Q: What does PBEsol give for chalcopyrite AgGaSe2 (ε_[110] = +0.8%, uniaxial) (remark: without LO-TO splitting)?
A: The highest-frequency Γ mode without LO–TO splitting is 237 1/cm.
In experiments on unstrained AgGaSe2 (I-42d), the highest zone-centre phonon is 254.8 cm⁻¹ (Raman scattering).

Task: estimate the rev-vdW-DF2 result for AlSi2HS (P3m1).
Answer: Hill-averaged shear modulus GH 22.83 GPa, E_Hill 55.38 GPa, elastic tensor component C11 123.3 GPa, elastic tensor component C12 31.72 GPa and elastic tensor component C13 10.99 GPa